We ran rev-vdW-DF2 on B19 MoPt and found that its V/N is 15.2 Å³/atom.
We ran G0W0 from r²SCAN on Cs2SnP2Se6 (P21/c) (geometry from r2SCAN plus rVV10 nonlocal correlation) and found that its theoretical minimum vertical gap between the valence and conduction bands is 3.29 eV. In the lab, Cs2SnP2Se6 (P21/c) shows a band gap of 2.06 eV (monoclinic).
When alpha-niobium(IV) oxide is calculated with optB86b-vdW, the V/N is 11.8 Å³/atom. As measured, NbO2 (I41/a) has a volume of 11.72 Å³/atom (diffraction).
When CsYCdSe3 (cesium yttrium cadmium selenide) (Cmcm) (geometry from r2SCAN plus rVV10 nonlocal correlation) is calculated with G0W0 from r²SCAN, plus r²SCAN's shift by spin-orbit coupling, the theoretical minimum vertical gap between the valence and conduction bands is 3.64 eV. When it is measured, the optical gap is 2.54 eV (for light along the 11.1 Å axis, at an unstated temperature, by optical absorption, on a single crystal).
We ran B3LYP on β-dimagnesium silicide and found that its compression modulus is 55 GPa. In experiments on it, the bulk modulus is 55 GPa (Voigt average from measured stiffnesses).
We ran PET-OMATPES (a learned potential that was trained on r²SCAN), at its own relaxed structure and not DFT's on strontium dioxide (I4/mmm) and found that its V/N is 14.0 Å³/atom. In experiments on it, the volume is 13.76 Å³/atom (diffraction).
When Heusler Ru2MnSi (Fm-3m) is calculated with PET-OMat (a learned potential that was trained on PBE), at its own relaxed structure and not DFT's, the V/N is 12.9 Å³/atom.
When hcp Y (P63/mmc) is calculated with HSE06+D3, the compression modulus is 44 GPa. As measured, it has a bulk modulus of 41.2 GPa (CRC Handbook value).
When calcium metagermanate perovskite (Pnma) is calculated with r²SCAN+rVV10, the a is 5.270 angstrom, the b is 7.431 angstrom and the c is 5.249 angstrom. Measurements on it find a = 5.27, b = 7.447, c = 5.261 Å (single crystal, 295 K, single-crystal X-ray diffraction, on the paper's own axes).
When barium manganese tetrafluoride (Cmc21) is calculated with r²SCAN+U, the elastic stiffness c33 is 68.7 GPa, the elastic stiffness c44 is 21.4 GPa and the elastic stiffness c66 is 23.3 GPa.
When Fe2BP3O12 (P63/m) is calculated with r2SCAN, the V/N is 11.5 Å³/atom. When it is measured, the volume is 11.52 Å³/atom (293 K, diffraction).
We ran PBE+D3 on hcp cobalt metal and found that its magnetic moment per atom is 1.59 Bohr magnetons per atom. In experiments on it, the saturation moment per atom is 1.72 μB (from saturation magnetisation).
When Re2P (Pnma) is calculated with r2SCAN, the elastic stiffness c33 is 524 GPa, the elastic stiffness c44 is 221 GPa and the elastic stiffness c66 is 188 GPa.
When rhombohedral caesium germanium chloride is calculated with r2SCAN, the V/N is 32.6 Å³/atom.
When lawrencite (iron(II) chloride) (R-3m) (at the r2SCAN+U+rVV10 geometry) is calculated with r²SCAN+U+rVV10 with independent particles and r²SCAN+U+rVV10's gap, at long wavelengths, the optical refractive index is 1.92 and the birefringence is 0.0899. In experiments on FeCl2 (R-3m), the refractive index is 1.567 (at 589 nm, 298 K).
When hedenbergite (CaFeSi2O6) is calculated with LAK, Reuss's bound, as under hydrostatic pressure, the compression modulus is 118 GPa. As measured, CaFeSi2O6 (C2/c) has a bulk modulus of 117 GPa (monoclinic clinopyroxene, single crystal, 300 K, single-crystal XRD in diamond anvil cell).